DFT results

bcc Fe (space group Im-3m), (001) surface, 14.2 Å film by WC => work function φ 4.0 eV [lab value: work function = 4.67 eV ((001) face)]
GeSe4Sn (space group P2/m, No. 10), sheet, 2 layers by PBE+D3(BJ) (remark: doubtful) => work function φ 5.7 eV